{"compound": "BPt2", "space_group": "P6_3/mmc", "method": "AM05", "lattice constant a [Å]": 2.891, "lattice constant c [Å]": 10.331}
{"compound": "BiS2Tl", "space_group": "R-3m", "method": "r²SCAN0", "calculated band gap [eV]": 1.74, "experiment": "band gap 0.4 eV"}
{"compound": "PdSc", "space_group": "Pm-3m", "method": "r2SCAN meta-GGA", "cohesive energy [eV per atom]": 4.97}
{"compound": "calciotantite (CaO11Ta4)", "method": "HSE06 hybrid DFT", "calculated least direct gap [eV]": 5.23, "experiment": "band gap 4.5 eV (optical transmission)"}